Computed values

formula	space group	case	method	remark	ionization energy [eV]	experiment
GeSiO4(1 1 0) surface	No. 20	10.0 Å thick film	PBE0@PBE	-	9.81	-
InGaAlP3(0 1 0) surface	No. 8	4.0 Å thick film	MS2	-	5.93	-
Sn2SSe	-	ultrathin sheet	DFT-HSE06	doubtful	4.66	-
NaZnP(1 0 0) surface	No. 129	10.0 Å thick film	PBE+D3(BJ)	-	3.77	-
WMo2Re2S10	No. 8	ultrathin sheet, 1L	DFT-PBE	-	4.61	-
2H-WSSe	P63mc	sheet, 3 layers	revTPSS	doubtful	3.81	-
Pb4SSe2Te	Cm	sheet, 2 layers	rev-vdW-DF2	doubtful	4.63	-
YAlO3(11-20) surface	No. 167	10.5 Å thick film	DFT-r2SCAN	-	6.80	-
HfZrO4(0 1 0) surface	No. 59	3.6 Å thick film	LAK	-	6.45	-
SnSSe	I41md	(110) surface, 7.9 Å film	DFT-PBEsol	-	5.80	-
1T-HfS2	P-3m1	sheet, 5 layers	HSE06@PBE	-	6.77	-
AlBN2(0 1 0) surface	No. 26	15.0 Å thick film	TPSS	-	5.19	-
Ge2SSe	P21/m	sheet, 1 layer	DFT (LDA)	-	4.86	Ge2SSe (alloy, Pnma): ionisation energy = 5.6 eV (XPS)
HfZrS2Se2	No. 8	ultrathin sheet, 1L	DFT-r2SCAN	doubtful	6.01	-
MnBi2Te4	R-3m	sheet, 2 layers	TPSS	-	4.61	-
zincblende GaSb(1 1 0) surface	-	13.0 Å thick film	DFT-HSE06	-	4.85	ionisation energy = 4.91 eV ((110) face)